DFT results

GGA-PBEsol run on NaCl-type scandium antimonide finished: bulk elastic modulus = 73 GPa [experiment: bulk modulus = 58 GPa (powder, synchrotron X-ray diffraction under pressure)]
GGA-PBEsol run on cubic boron arsenide (F-43m, #216), uniaxial strain ε = +2.4% along [001] finished: bulk elastic modulus = 132 GPa [experiment: unstrained BAs (cubic, F-43m): bulk modulus = 148 GPa]
GGA-PBEsol run on beta-cristobalite SiO2 (I-42d), at 4 GPa finished: bulk elastic modulus = 36 GPa [experiment: SiO2 (α-quartz) at ambient pressure: bulk modulus = 37.8 GPa (298 K, adiabatic, isotropic average)]
GGA-PBEsol run on 3R-CuO2Y finished: bulk elastic modulus = 128 GPa